DFT results

[DFT-LDA] InZnAgMn (space group #99), -2.25% uniaxial strain along [110], other dimensions held: total magnetic moment per atom = 0.84 μB/atom
[r2SCAN meta-GGA] MoSrF6 (space group #149), +1.6% biaxial strain in the (11-20) plane: total magnetic moment per atom = 0.25 μB/atom
[PBEsol+SOC] CdRuSrBaO6 (space group #8): total magnetic moment per atom = 0.20 μB/atom
[DFT (PBEsol)] FeVSb (space group #194), -1.5% uniaxial strain along [1-100] (remark: doubtful): total magnetic moment per atom = 0.17 μB/atom
[r2SCAN meta-GGA] MnFe2Si (space group Fm-3m), +0.75% uniaxial strain along [001]: total magnetic moment per atom = 0.75 μB/atom; vs measured: unstrained MnFe2Si (Fm-3m): saturation moment per atom 0.575 μB (saturation magnetization)
[LDA+SOC] Mn2Ca3O5 (space group #71): total magnetic moment per atom = 0.65 μB/atom
[r2SCAN meta-GGA] NiAuO2 (space group #194): total magnetic moment per atom = 0.25 μB/atom
[r2SCAN meta-GGA] Ni2FeS4 (space group #12) (remark: doubtful): total magnetic moment per atom = 0.27 μB/atom
[HISS] CoLi3O4 (space group #65) (remark: not the ground state): total magnetic moment per atom = 0.25 μB/atom
[WC] TiAs (space group P-6m2): total magnetic moment per atom = 0.37 μB/atom
[HSE06 hybrid DFT] Ni2CuFe3Ge2 (space group #69): total magnetic moment per atom = 1.17 μB/atom
[PBEsol+SOC] Fe5W3 (space group #123), at 4.5 GPa: total magnetic moment per atom = 1.16 μB/atom
[HSE06 hybrid DFT] stannite-type InMn2CuSe4, -1.5% biaxial strain in the (001) plane: total magnetic moment per atom = 0.00 μB/atom
[HSE06 hybrid DFT] CuAu-I-type MnPt, +2.25% biaxial strain in the (110) plane: total magnetic moment per atom = 0.00 μB/atom
[HSE06 hybrid DFT] Fe2Ca2OS2F2 (space group #139): total magnetic moment per atom = 0.89 μB/atom
[HSE03] Pt8Co (space group #139), +1.5% biaxial strain in the (001) plane: total magnetic moment per atom = 0.52 μB/atom
[HSE12s] AgCd2Fe (space group #123), +2% biaxial strain in the (001) plane: total magnetic moment per atom = 0.82 μB/atom
[DFT (PBEsol)] VPd2Pt (space group P4/mmm), -2.4% biaxial strain in the (100) plane, other dimensions held: total magnetic moment per atom = 0.29 μB/atom
[HSE06 hybrid DFT] CuSc2O4 (space group #130) (remark: not the ground state): total magnetic moment per atom = 0.14 μB/atom
[r2SCAN+rVV10] GaNiFeMn (space group #44): total magnetic moment per atom = 1.03 μB/atom; vs measured: GaNiFeMn (F-43m): saturation moment per atom 0.8625 μB (5 K, SQUID magnetometry)
[DFT (PBEsol)] Au3RhV4 (space group #139), on the lattice of Ta4RhAu3: total magnetic moment per atom = 0.00 μB/atom
[AM05] V8W3Mn (space group #115): total magnetic moment per atom = 0.16 μB/atom
[HSE06 hybrid DFT] ZnFeLa2O6 (space group #148), at 10 GPa: total magnetic moment per atom = 0.20 μB/atom
[r2SCAN meta-GGA] Mn2BaSb2 (space group #139), +2% uniaxial strain along [100] (remark: not the ground state): total magnetic moment per atom = 1.87 μB/atom